Compound  Space group  System  Theory  V/N [Å³/atom]  experiment
ordered CoGe0.5Si0.5  P21  [100] axis strained uniaxially by +1.5%  CHGNet 0.3.0 (machine-learned potential)  11.7  -
ordered W0.75Mo0.25S2  P-6m2  -  LDA  16.9  -
B4 Fe2 Pt1 Rh1  Pm  -  PBEsol  8.9  -
Co1 Ni2 Pt1 Si4  Pm  [100] axis strained uniaxially by -0.8%  PBE  12.9  -
Rb  Im-3m  -  PW91  90.6  volume 88.14 Å³/atom (77 K, diffraction)
N6 Nb5  P63/mcm  -  PET-MAD-S 1.6 (machine-learned potential)  11.1  volume 11.02 Å³/atom (diffraction)
LiRhIn2  Fm-3m  -  rSCAN  17.0  -
EuTiO3 (europium titanate)  I4/mcm  -  CHGNet 0.3.0 (machine-learned potential)  12.1  EuTiO3 (Pm-3m): volume 11.91 Å³/atom (diffraction)
InGa3As4  Cm  -  PET-OMat-S+D3(BJ) (machine-learned potential)  24.3  -
HfVNb2N4  P2/m  -1.6% biaxial strain in the (100) plane  PBE  10.4  -
Fe (iron)  I4/mmm  -  PET-OMat-S (machine-learned potential)  11.3  Fe (Im-3m): volume 11.64 Å³/atom (10 K, diffraction)
C7 Mo6 W1  P-6m2  P = 2 GPa  MACE-MPA-0 (machine-learned potential)  10.2  -